Simulation summary

Calculations on rock-salt CsF [Fm-3m] with BEEF-vdW yield a cell parameter a of 6.211 Å. Experimentally, CsF (Fm-3m) has a = 6.008 Å.

With HSE06, we obtain for tetragonal B$_3$Cr$_5$ [I4/mcm] a formation energy from the elements of 0.1 eV/atom. In the lab, it shows a formation enthalpy of -248.9 kJ/mol (tetragonal, 298 K).

With B3LYP, we obtain for monoclinic Cl$_2$NbS$_2$ [C2/m] (remark: it relaxed far from the starting structure) a cell parameter a of 6.441 Å, a b lattice parameter of 11.290 Å, a unit cell dimension c of 10.992 Å and a lattice angle β of 106.64 degrees. Experimentally, it has a = 6.278, b = 11.091, c = 6.693 Å (crystal structure determination, on the paper's own axes).

Calculations on tetragonal In$_3$Ru [P4$_2$/mnm] with vdW-DF-cx yield a cell parameter a of 6.998 Å and a unit cell dimension c of 7.239 Å. Experimentally, it has a = 7.003, c = 7.247 Å (diffraction).

With RPBE, we obtain for orthorhombic B$_3$Ni$_4$ [Pnma] a formation energy from the elements of -0.3 eV/atom. In experiments on it, the formation enthalpy is -179.1 kJ/mol (orthorhombic, 298 K).

With LDA, we obtain for zinc-blende AsGa [F-43m] (remark: without LO-TO splitting) a highest phonon wavenumber at q = 0 (without LO–TO splitting) of 269 1/cm. Experimentally, it has a highest zone-centre phonon of 268.2 cm⁻¹ (far-infrared ellipsometry).

Calculations on rhombohedral S [R-3] with rVV10 yield a longitudinal sound speed of 3.58 km/s, a transverse speed of sound of 2.04 km/s and a Debye temperature of 228 K. In experiments on S (α, orthorhombic, Fddd), the Debye temperature is 527 K (298 K).

With r2SCANh, we obtain for InAlP2 [I-42d] a cell parameter a of 5.677 Å and a unit cell dimension c of 11.308 Å.